Computed values

At the derived from HSE06 and from r²SCAN's bands fitted to HSE06's (with spin-orbit coupling) level, Zn2In3GaO8 (zinc indium gallium oxide) (R-3m, no. 166) (temperature: 300, bands: hse06, carriers: electrons, doping: 19) shows a calculated band gap with SOC of 3.13 eV.

According to DFT-HSE06, Ca2Y2Sc2ZrTiO12 (Pc, no. 7) has a calculated band gap with SOC of 5.02 eV.

At the DFT-HSE06 level, Bi24V2O41 (bismuth vanadium oxide) (P222, no. 16) shows a calculated band gap with SOC of 2.48 eV.

According to r²SCANh, Li5Sc4WIr4AuSn5 (I-4, no. 82) has a calculated band gap with SOC of 1.41 eV, a density of 9.84 g/cm3 and an energy relative to competing phases of -20 meV atom⁻¹.

At the derived from HSE06 and from r²SCAN's bands fitted to HSE06's (with spin-orbit coupling) level, Li4BaSe3 (R-3m) (temperature: 300, bands: hse06, carriers: holes, doping: 19) shows a calculated band gap with SOC of 3.08 eV.

At the DFT-HSE06 level, Mg2In4Ge2AsP7 (Cm, no. 8) shows a calculated band gap with SOC of 1.87 eV, a density of 4.06 g/cm3 and an energy relative to competing phases of 13 meV atom⁻¹.

Measurements on BaSe (Fm-3m) find a band gap of 3.58 eV. According to derived from HSE06 and from r²SCAN's bands fitted to HSE06's (with spin-orbit coupling), rock-salt BaSe (Fm-3m, no. 225) (temperature: 300, bands: hse06, carriers: holes, doping: 19) has a calculated band gap with SOC of 2.66 eV.

At the DFT-HSE06 level, SnGe7B24 (Cm) shows a calculated band gap with SOC of 1.61 eV.

At the r²SCAN's bands with HSE06's correction to the gap (with spin-orbit coupling) level, AgGaSi2As2P2 (C2, no. 5) (temperature: 300, carriers: holes, doping: 19) shows a calculated band gap with SOC of 1.21 eV.

At the DFT-HSE06 level, TiGe7O16 (Fmmm, no. 69) shows a calculated band gap with SOC of 3.81 eV, a density of 5.97 g/cm3 and an energy relative to competing phases of 17 meV atom⁻¹.

At the r²SCAN's bands with HSE06's correction to the gap (with spin-orbit coupling) level, TlGa3O6 (thallium gallium oxide) (Cm, no. 8) (temperature: 300, carriers: electrons, doping: 19) shows a calculated band gap with SOC of 2.66 eV.

At the derived from HSE06 and from r²SCAN's bands fitted to HSE06's (with spin-orbit coupling) level, GeSiO4 (P2/c) (temperature: 300, bands: hse06, carriers: electrons, doping: 19) shows a calculated band gap with SOC of 5.47 eV.

At the r²SCANh level, Lu2Cu6ScIn3O12 (P-31m, no. 162) shows a calculated band gap with SOC of 1.79 eV, a density of 6.63 g/cm3 and an energy relative to competing phases of 13 meV atom⁻¹.

At the DFT-HSE06 level, Au4InGa3O8 (gold indium gallium oxide) (P63/mmc, no. 194) shows a calculated band gap with SOC of 0.83 eV.

At the HSEsol level, Cs4LiSn8TeI2Cl17 (P1) shows a calculated band gap with SOC of 2.67 eV, a density of 3.72 g/cm3 and an energy relative to competing phases of 41 meV atom⁻¹.

At the r²SCANh level, Ba8ZrTi7O24 (barium zirconium titanium oxide) (I4mm, no. 107) shows a calculated band gap with SOC of 3.11 eV, a density of 6.05 g/cm3 and an energy relative to competing phases of 5 meV atom⁻¹.

At the DFT-HSE06 level, ZnInAl3As4Se (R3m, no. 160) shows a calculated band gap with SOC of 1.53 eV and an energy relative to competing phases of 22 meV atom⁻¹.

At the DFT-HSE06 level, Cs5OsTa4OF29 (P1, no. 1) shows a calculated band gap with SOC of 2.44 eV.

According to DFT-HSE06, Ba9Zr8SnO27 (barium zirconium tin oxide) (P-31m, no. 162) has a calculated band gap with SOC of 4.87 eV.

At the r²SCAN's bands with HSE06's correction to the gap (with spin-orbit coupling) level, CdGe6Te7 (R3, no. 146) (temperature: 600, carriers: holes, doping: 19) shows a calculated band gap with SOC of 0.42 eV.

According to r²SCANh, Ba2AgBiTi4O12 (Amm2) has a calculated band gap with SOC of 3.46 eV, a density of 6.35 g/cm3 and an energy relative to competing phases of 28 meV atom⁻¹.

According to r²SCANh, BaCu14O8 (barium copper oxide) (P3121, no. 152) has a calculated band gap with SOC of 1.82 eV, a density of 5.97 g/cm3 and an energy relative to competing phases of 50 meV atom⁻¹.

At the DFT-HSE06 level, PbLa2Ti4O12 (lead lanthanum titanium oxide) (I4/mmm, no. 139) shows a calculated band gap with SOC of 3.09 eV, a density of 6.16 g/cm3 and an energy relative to competing phases of 57 meV atom⁻¹.

According to r²SCAN's bands with HSE06's correction to the gap (with spin-orbit coupling), SnGeO3 (R-3, no. 148) (temperature: 300, carriers: holes, doping: 19) has a calculated band gap with SOC of 2.80 eV.